First-principles data

Compound  Symmetry  measured  Method  E_f [eV/atom]
ordered Ba0.5Sr0.5TiO3  No. 225  -  optB88-vdW  -3.45
AuLa  No. 62  -  r2SCANh  -0.91
half-Heusler HfPdSn  No. 216  -  HSE06  -0.86
Ni2TaAl  Fm-3m  -  optB88-vdW  -0.47
α-P4S3  Pnma  formation enthalpy = -155 kJ/mol (298 K, relative to red phosphorus)  r2SCAN-L  -0.16
forsterite (Mg2O4Si)  No. 62  formation enthalpy = -2170.4 kJ/mol (forsterite, 298.15 K)  rVV10  -2.99
FO5PbSeV  No. 61  -  B3LYP  -1.83
Al3Pt2  No. 164  formation enthalpy = -475 kJ/mol (quoted from the de Boer and Pretorius compilations)  PBE  -0.99
PrAlO3  R-3c  -  r2SCAN+D4  -3.62
CsCl-type CuSc  -  -  PBE0  -0.24
half-Heusler TiNiSn  F-43m  -  PET-OMATPES (a learned potential that was trained on r2SCAN), at its own relaxed structure and not DFT's  -0.58
cotunnite-type Cl2Sn  No. 62  formation enthalpy = -1.123 eV/atom (298 K)  optB88-vdW  -1.26